First-principles data

zinc-blende ZnS
functional: PBEsol
average volume per atom: 19.3 A^3/atom
lab value: volume = 19.84 Å³/atom (diffraction)

Heusler ScNi₂Sn (space group Fm3̄m, #225)
functional: r2SCAN
average volume per atom: 15.0 A^3/atom
lab value: volume = 15.10 Å³/atom (diffraction)

rock-salt barium selenide, biaxial ε∥ = -0.5%, (001) plane
functional: PBEsol
average volume per atom: 35.0 A^3/atom
lab value: unstrained BaSe (Fm-3m): volume = 35.94 Å³/atom (diffraction)

rock-salt lithium bromide, at 5 GPa
functional: PBEsol
average volume per atom: 17.4 A^3/atom
lab value: LiBr (Fm-3m) at ambient pressure: volume = 20.81 Å³/atom (diffraction)

ordered Cd₀.₅Zn₀.₅Se (space group P4̄m2, #115), [001] axis strained uniaxially by -3%
functional: PBE+D3
average volume per atom: 25.6 A^3/atom

ordered Mg₀.₅Zn₀.₅O (space group P6̄m2, #187), [11̄00] axis strained uniaxially by +2%
functional: PET-OMat-S (machine-learned potential)
average volume per atom: 11.7 A^3/atom

RuAl₆ (space group R3̄, #148)
functional: PET-MAD-S 1.6 (machine-learned potential)
average volume per atom: 14.6 A^3/atom

wurtzite CdTe (space group P63mc), at 4.5 GPa
functional: LDA
average volume per atom: 30.1 A^3/atom
lab value: CdTe (F-43m) at ambient pressure: volume = 34.01 Å³/atom (diffraction)

cubic trivanadium silicide, at 12 GPa
functional: PET-OMat-S (machine-learned potential)
average volume per atom: 12.2 A^3/atom
lab value: V3Si (Pm-3n) at ambient pressure: volume = 13.03 Å³/atom (diffraction)

zinc-blende GaAs (space group F-43m), -1% uniaxial strain along [110]
functional: PET-OMat-S (machine-learned potential)
average volume per atom: 23.7 A^3/atom
lab value: unstrained GaAs (F-43m): volume = 22.59 Å³/atom (diffraction)

antiperovskite K₃BrO
functional: PBE
average volume per atom: 29.3 A^3/atom

GaBAsSb (space group R3m, #160), biaxial ε∥ = +1.6%, (0001) plane
functional: PBEsol
average volume per atom: 20.8 A^3/atom

cesium hexafluoronickelate(IV) (space group Fm3̄m, #225)
functional: MACE-MPA-0 (machine-learned potential)
average volume per atom: 22.2 A^3/atom

AuCuSn2 (space group P-3m1)
functional: revPBE
average volume per atom: 22.2 A^3/atom

GaAlBAs₃ (space group P3m1, #156), biaxial ε∥ = +1%, (112̄0) plane
functional: PET-OMat-S (machine-learned potential)
average volume per atom: 20.7 A^3/atom

Sc₄Ag₃Rh (space group Im3̄m, #229)
functional: PBEsol
average volume per atom: 18.5 A^3/atom

CsRb2Cl3 (space group P-3m1)
functional: PBEsol
average volume per atom: 31.0 A^3/atom

tantalum (space group Im3̄m, #229)
functional: spline MEAM (force field)
average volume per atom: 18.4 A^3/atom
lab value: volume = 18.01 Å³/atom (diffraction)

NbMoN₂ (space group P6₃/mmc, #194)
functional: BLYP
average volume per atom: 11.0 A^3/atom

cristobalite-type boron phosphate (space group I4̄, #82)
functional: AM05
average volume per atom: 10.9 A^3/atom
lab value: volume = 10.38 Å³/atom (diffraction)

Li₃Cu (space group Pm3̄m, #221)
functional: PET-OMat-S (machine-learned potential)
average volume per atom: 15.0 A^3/atom

cubic magnesium silicide, [001] axis strained uniaxially by +3%
functional: r2SCAN+rVV10
average volume per atom: 21.5 A^3/atom
lab value: unstrained Mg2Si (Fm-3m): volume = 21.34 Å³/atom (diffraction)

cubic boron arsenide, at 5 GPa
functional: GFN1-xTB (tight binding)
average volume per atom: 12.7 A^3/atom
lab value: BAs (F-43m) at ambient pressure: volume = 13.63 Å³/atom (diffraction)

NaInSe₂ (space group R3̄m, #166), biaxial ε∥ = -3.6%, (0001) plane
functional: SevenNet-l3i5 (machine-learned potential)
average volume per atom: 23.7 A^3/atom
lab value: unstrained NaInSe2 (R-3m): volume = 23.79 Å³/atom (diffraction)

carobbiite (potassium fluoride)
functional: LDA
average volume per atom: 17.2 A^3/atom
lab value: volume = 19.11 Å³/atom (diffraction)

AuCuIn₂ (space group P3̄m1, #164)
functional: LDA
average volume per atom: 19.3 A^3/atom

body-centered cubic niobium
functional: MACE-MPA-0 (machine-learned potential)
average volume per atom: 18.2 A^3/atom
lab value: volume = 18.07 Å³/atom (diffraction)

2H-CuInO2 (space group P63/mmc)
functional: LDA
average volume per atom: 13.1 A^3/atom
lab value: CuInO2 (R-3m): volume = 13.60 Å³/atom (diffraction)

ordered ZnSe₀.₅Te₀.₅ (space group P4̄m2, #115), biaxial ε∥ = -1.2%, (001) plane
functional: Stillinger-Weber (force field)
average volume per atom: 25.4 A^3/atom

hcp zinc, biaxial ε∥ = -1.2%, (0001) plane
functional: PBEsol
average volume per atom: 13.8 A^3/atom
lab value: unstrained Zn (P63/mmc): volume = 15.21 Å³/atom (diffraction)

beta-strontium disilicide
functional: PBEsol
average volume per atom: 22.1 A^3/atom
lab value: volume = 22.63 Å³/atom (diffraction)

hexagonal ReB2 (space group P63/mmc)
functional: PBE
average volume per atom: 9.2 A^3/atom
lab value: volume = 9.08 Å³/atom (diffraction)